According to LDA, YOI (space group R3̄m) has an electron effective mass of 1.27 m₀.
According to optB86b-vdW, MgZn2O3 (space group P3m1) (+2.4% uniaxial strain along [11-20], other dimensions held) has a calculated band gap E_g of 1.2 eV. In the lab, MgZn2O3 (alloy, P63mc) shows a band gap of 3.99 eV (film, optical transmission).
At the r²SCAN level, Ir2Sb3N (space group P21) shows a volume of 21 Å^3/atom.
According to r²SCAN, InCa (space group Pm3̄m) has a DOS within ~0.2 eV of E_F of 0.446 states/eV per atom, a Fermi velocity averaged over the Fermi surface of 9.597 10⁵ m/s, an arithmetic mean of the Voigt and Reuss shear moduli of 21.04 GPa, an aggregate Young's modulus Y (VRH) of 53.14 GPa, a c11 of 48.01 GPa and a c12 of 31.99 GPa.
At the r²SCAN level, AuRuTi₄ (space group P4/mmm) (+2.4% uniaxial strain parallel to [001]) shows a mean ε_trans of -0.752 %.
According to r²SCAN, MgLa₂BaS₅ (space group I4/mcm) has a harmonic mean of the directional hole effective masses of 0.754 m₀.
According to GLLB-SC, Na2CN2 (space group C2/m) (+2% biaxial strain in the (001) plane) has a calculated band gap E_g of 6.2 eV.
At the HSE06 level, CoPtNi2Si5 (space group P3m1) shows a DOS within ~0.2 eV of E_F of 0.279 states/eV per atom.
According to PBEsol, HfPd4Zn (space group F-43m) (remark: without LO-TO splitting) has a highest Γ-point phonon frequency of 355 cm⁻¹.
At the PET-OMAD-S (machine-learned potential) level, Li₂Ba₂AsBi (space group P6̄m2) shows a volume of 29 Å^3/atom.
At the PBEsol level, FeRuBi₂O₆ (space group Cm) shows a formation energy of -1.1 eV per atom.
According to MACE-MPA-0 (machine-learned potential), Rh₄ZrMg₂Ge (space group P4/mmm) (remark: without LO-TO splitting) has a highest Γ-point phonon frequency of 326 cm⁻¹.
According to PBEsol, Ag₃AsS₄ (space group Pmn2₁) (+1% equibiaxial strain in (100)) has a calculated band gap E_g of 0.3 eV.
At the HSE06 level, InSc2Ni (space group P4/mmm) shows a calculated band gap E_g of 0.0 eV.
At the rev-vdW-DF2 level, Bi₈SeS₅ (space group C2/m) shows a DOS within ~0.4 eV of E_F of 0.211 states/eV per atom.
At the r²SCAN level, Mn₂HfBa₃O₉ (space group P3m1) shows a volume of 13 Å^3/atom.
According to SevenNet-0 (machine-learned potential), Ti₂MgC (space group R3̄m) has a lowest zone-centre optic mode frequency (negative when imaginary) of 100.5 cm⁻¹.
At the r²SCAN level, Ta4FeP (space group P4/mcc) (-2.4% biaxial strain in the (001) plane) shows a volume of 15 Å^3/atom.
At the PBEsol level, AlFeSi (space group C2/m) shows a mean first-shell distance at the Al site of 2.501 Å.
According to MACE-MPA-0+D3(BJ) (machine-learned potential), GaAlO3 (space group Cmc21) has a formation energy of -2.6 eV per atom.
According to BEEF-vdW, Cu₂Co (space group P2₁/m) (remark: not the ground state) has a DOS within ~0.4 eV of E_F of 1.256 states/eV per atom and a largest single-site spin moment (m_max) of 1.075 Bohr magnetons.
At the rev-vdW-DF2 level, SnTiS₂Se₂ (space group P3̄m1) shows a calculated band gap E_g of 0.0 eV.
According to r²SCAN, CoPd₃ (space group P6₃/mmc) (+1.5% equibiaxial strain in (0001)) has a DOS within ~0.2 eV of E_F of 1.103 states/eV per atom, a DOS spin polarization near E_F of -77.48 % and a largest single-site spin moment (m_max) of 2.287 Bohr magnetons. Experiment gives unstrained CoPd3 (alloy, Fm-3m) an ordered moment of 2 μB (for Co, neutron diffuse scattering).
At the SevenNet-l3i5 (machine-learned potential) level, Cd₂Cu₂Cs₂Se₃S (space group Cm) (+0.75% uniaxial strain parallel to [100]) shows an E(ε) − E(0) of 0.106 meV atom⁻¹ and a stress along the uniaxial loading direction (positive for tension) of 0.146 GPa.
At the HSE03 level, CuPt₄Mn₃ (space group P4/mmm) (remark: not the ground state; doubtful: it relaxed to a cell whose proportions differ from the given one's by over 8%) shows a DOS within ~0.2 eV of E_F of 0.224 states/eV per atom, a DOS spin polarization near E_F of -13.47 % and a largest single-site spin moment (m_max) of 4.382 Bohr magnetons.
According to r²SCAN, TaLaMgBaO₆ (space group F4̄3m) has a volume of 13 Å^3/atom.
According to PET-MAD-S 1.6 (machine-learned potential), Al₃Cu₃SiSe₈ (space group P4̄) has a c44 of 40.51 GPa, an isotropic Poisson ratio (VRH) of 0.288, a longitudinal wave speed c_L in a polycrystal of 4.482 km s⁻¹, a transverse sound velocity v_t of the polycrystalline aggregate of 2.446 km s⁻¹ and a Debye characteristic temperature from elastic data of 288.3 K.
At the PBEsol level, W4AlGeC2 (space group P-6m2) shows a formation energy of 0.0 eV per atom.
According to SevenNet-0 (machine-learned potential), IrFe₂Mn₃Si₆ (space group C2/m) has a compression modulus of 225 GPa.
At the r²SCAN+rVV10 level, TiV6Mn2 (space group C2/m) shows a calculated band gap E_g of 0.0 eV.
According to BEEF-vdW, GeSi₅ (space group P2/c) (+3% biaxial (001) strain at constant perpendicular cell length) has a calculated minimum direct band gap of 0.521 eV.
At the r²SCAN level, TiP₄ (space group Cmmm) shows a DOS within ~0.4 eV of E_F of 0.410 states/eV per atom.